Computed values

When orthorhombic CaCu2O3 (Pmmn) is calculated with r²SCAN+rVV10, the calculated density is 5.01 g cm⁻³, the formation energy with respect to competing phases is 50 meV atom⁻¹ and the energy of cohesion is 4.78 eV atom⁻¹.

We ran r2SCAN on DyAl3 (Pm-3m) and found that its incompressibility is 85 GPa.

When marcasite-type ruthenium diantimonide(101) surface is calculated with r2SCAN, the work function φ is 4.68 eV.

When HgIn2S4 (Fd-3m) is calculated with r2SCAN, the G is 23 GPa and the Young's modulus E is 62 GPa.

When the (11-20) surface of Ti3NbAl2 (P-3m1) is calculated with the study of adsorption in HSE06+D4 (starting from r²SCAN's structures), the E_ads of OH (HSE06+D4) is -2.79 eV, the chlorine adsorption energy E_ads at the HSE06-D4 level is -3.09 eV and the ΔΔE_ads(Cl − OH) with the D4-corrected HSE06 hybrid functional is -0.30 eV.

We ran r2SCAN on tetragonal Co2MnAl (P4/mmm) and found that its G is 112 GPa and its Young's modulus E is 276 GPa.

We ran r2SCAN on triclinic Ti7Re(CO3)16(01-1) surface (P-1) and found that its surface energy σ is 0.80 J/m^2.

When orthorhombic ScGa2 (Imma) is calculated with r2SCAN, the net magnetic moment μ is 0.00 μB/atom.

We ran RPBE on the (100) surface of Ba4Bi3 (I-43d) (remark: relaxed again to a volume 8% larger than its try's) and found that its E_ad of N using RPBE is 1.37 eV.

We ran r²SCAN+rVV10 on rhombohedral InSbTe3 (R-3m) and found that its atomic volume is 32.2 Å3/atom.

We ran r2SCAN on monoclinic HfZr2C2(131) surface (C2/m) and found that its surface energy σ is 1.93 J/m^2.

When tetragonal NaGaTe2 (I4/mcm) is calculated with HSEsol, the net magnetic moment μ is 0.00 μB/atom.

When hexagonal CdMoN2 (P6_3mc) is calculated with r²SCAN+rVV10, the calculated density is 8.31 g cm⁻³, the formation energy with respect to competing phases is 123 meV atom⁻¹, the energy of cohesion is 4.48 eV atom⁻¹ and the total DOS at the Fermi energy is 0.13 per eV per atom.

We ran r2SCAN on tetragonal cerium oxytelluride (I4/mmm) and found that its site magnetic moment (max.) is 0.92 μ_B, its μ_0M is 0.22 T and its E(lowest non-FM order) − E(FM) is 2 meV per magnetic atom.

We ran r2SCAN on A15 Nb3Pb (Pm-3n) and found that its site magnetic moment (max.) is 0.06 μ_B, its μ_0M is 0.05 T and its absolute spin polarisation at the Fermi level is 16 %.

We ran r2SCAN on chalcopyrite LiGaTe2 (I-42d) and found that its lowest antisite pair formation energy is 1.17 eV.

When MgZnSnO4 (P4122) is calculated with HSE06, the calculated minimum direct band gap is 4.18 eV and the calculated band gap with SOC is 4.00 eV.

When Nd3FeGaSe7 (P63) is measured, the volume is 24.27 Å³/atom (293 K, diffraction). We ran r2SCAN on hexagonal Nd3FeGaSe7 (P6_3) and found that its atomic volume is 25.0 Å3/atom.

We ran r²SCAN+rVV10 on orthorhombic K2Cu2SnTe4 (Fmm2) and found that its atomic volume is 28.9 Å3/atom.

Measurements on Ti7O13 (P-1) find a formation enthalpy of -6178 kJ/mol (298 K). We ran r2SCAN on Ti7O13 (P-1) and found that its heat of formation is -3.29 eV atom⁻¹.

When orthorhombic MoTeSe (Pnma) is calculated with r²SCAN+D4, the net magnetic moment μ is 0.00 μB/atom.

When tetragonal Ti2ZnIn (P4/mmm) is calculated with PBEsol, the net magnetic moment μ is 0.00 μB/atom.

We ran r2SCAN on cubic ZrRhAs (F-43m) and found that its r2SCAN high-frequency relative permittivity is 15.40.

We ran r2SCAN on tetragonal Ta2Mo(103) surface (I4/mmm) and found that its work function φ is 4.77 eV.

We ran r2SCAN on orthorhombic rhodium silicide (Pnma) and found that its mean energy for a set of vacant lattice sites is 2.16 eV.

We ran r²SCAN+D4 on monoclinic zirconium tritelluride (P2_1/m) and found that its heat of formation is -0.83 eV atom⁻¹.

When tetragonal dicobalt boride(112) surface (I4/mcm) is calculated with r2SCAN, the surface energy σ is 2.77 J/m^2.

We ran r2SCAN on the (101) surface of NbMo4Si3 (I4/mcm) and found that its work function φ is 4.27 eV.

When YIn(PO4)2 (I-4m2) is calculated with HSE06, the net magnetic moment μ is 0.00 μB/atom.

When FeSi-type RuSi (P213) is calculated with HSE06, the HSE06 bulk modulus is 242 GPa, the modulus of rigidity from HSE06 is 129 GPa and the Young's modulus E from the HSE06 hybrid functional is 329 GPa.

When Th3P4-type U3As4 (I-43d) is calculated with r²SCAN+rVV10, the elongation of the equilibrium morphology is 1, the Wulff shape flatness is 1, the weighted surface energy of the Wulff shape is 1.34 J/m^2, the formation energy ΔE_f for a 5 nm crystallite is -0.819 eV atom⁻¹, the equilibrium crystal shape (ECS) sphericity Ψ is 0.98 and the area fraction of {100} facets in the Wulff shape is 2.4 %.

When orthorhombic La2Zn5Al (Cmcm) is calculated with r²SCAN+rVV10, the calculated density is 6.34 g cm⁻³, the formation energy with respect to competing phases is 25 meV atom⁻¹, the energy of cohesion is 2.97 eV atom⁻¹ and the total DOS at the Fermi energy is 0.54 per eV per atom.